Calculated properties

NaScGeS₄ (space group Pnma) | G0W0 with the Bethe-Salpeter equation (from r2SCAN) | calculated optical gap by G0W0 and the Bethe-Salpeter equation 2.87 eV | energy of the lowest direct exciton by G0W0 and the Bethe-Salpeter equation 2.93 eV | calculated binding energy of the exciton that the optical gap counts 0.25 eV
CaBe(CO₃)₂ (space group C2/c) | G0W0 with the Bethe-Salpeter equation (from r2SCAN) (remark: estimated for the indirect exciton, with the direct one at 6.12 eV) | calculated optical gap by G0W0 and the Bethe-Salpeter equation 5.96 eV
LiMgVO₄ (space group Cmcm) | G0W0 with the Bethe-Salpeter equation (from r2SCAN) (remark: estimated for the indirect exciton, with the direct one at 4.11 eV) | calculated optical gap by G0W0 and the Bethe-Salpeter equation 3.94 eV; vs expt.: band gap 3.43 eV (powder, UV-Vis diffuse reflectance)
Mg3Si4(BF4)6F16 (space group P-3) | G0W0 with the Bethe-Salpeter equation (from r2SCAN) | calculated optical gap by G0W0 and the Bethe-Salpeter equation 11.27 eV | energy of the lowest direct exciton by G0W0 and the Bethe-Salpeter equation 11.29 eV | calculated binding energy of the exciton that the optical gap counts 2.75 eV
TlCaF₅ (space group C2/c) | G0W0 with the Bethe-Salpeter equation (from r2SCAN) (remark: estimated for the indirect exciton, with the direct one at 5.59 eV) | calculated optical gap by G0W0 and the Bethe-Salpeter equation 5.30 eV
Cs4Mg3F10 (space group Cmce) | G0W0 with the Bethe-Salpeter equation (from r2SCAN) | calculated optical gap by G0W0 and the Bethe-Salpeter equation 9.43 eV | energy of the lowest direct exciton by G0W0 and the Bethe-Salpeter equation 9.46 eV | calculated binding energy of the exciton that the optical gap counts 1.41 eV
BaPdO₂ (space group Pnma) | G0W0 with the Bethe-Salpeter equation (from r2SCAN) | calculated optical gap by G0W0 and the Bethe-Salpeter equation 2.01 eV | energy of the lowest direct exciton by G0W0 and the Bethe-Salpeter equation 2.03 eV | binding energy of the lowest singlet exciton on G0W0's levels 1.31 eV
BaSi₂As₂ (space group P4₂mc) | G0W0 with the Wannier-Mott model (from r2SCAN) (remark: estimated for the indirect exciton, with the direct one at 1.12 eV, and with the binding by the Wannier-Mott model) | calculated optical gap by G0W0 and the Bethe-Salpeter equation 1.00 eV
Rb5GeO3(NH)(NH2) (space group P-1) | G0W0 with the Bethe-Salpeter equation (from r2SCAN) | calculated optical gap by G0W0 and the Bethe-Salpeter equation 3.29 eV | energy of the lowest direct exciton by G0W0 and the Bethe-Salpeter equation 3.29 eV | calculated binding energy of the exciton that the optical gap counts 0.77 eV
Cs3Sb2Br6Cl3 (space group P-3m1) | G0W0 with the Bethe-Salpeter equation (from r2SCAN) | calculated optical gap by G0W0 and the Bethe-Salpeter equation 3.14 eV | energy of the lowest direct exciton by G0W0 and the Bethe-Salpeter equation 3.14 eV | calculated binding energy of the exciton that the optical gap counts 0.26 eV
YVO₄ (space group I4₁/amd) | G0W0 with the Bethe-Salpeter equation (from r2SCAN) | calculated optical gap by G0W0 and the Bethe-Salpeter equation 4.17 eV | energy of the lowest direct exciton by G0W0 and the Bethe-Salpeter equation 4.17 eV | calculated binding energy of the exciton that the optical gap counts 1.03 eV; vs expt.: band gap 3.8 eV
C26H26O2N10S14 (space group P-1) | G0W0 with the Bethe-Salpeter equation (from r2SCAN) (remark: estimated for the indirect exciton, with the direct one at 2.55 eV) | calculated optical gap by G0W0 and the Bethe-Salpeter equation 2.34 eV